First-principles data

When MgZnO2 (alloy, P63mc) is measured, the band gap is 4.5 eV (film). HSE06@PBE predicts that the (11-20) surface of MgZnO2 (space group P-6m2) (5.2 Å film) has a theoretical band gap of 2.98 eV.

r2SCAN+rVV10 gives niobium phosphide (110) (space group I4₁md) (7.0 Å thick film) (remark: doubtful: it includes the strain energy of another functional's geometry) a surface energy of 2.50 J/m².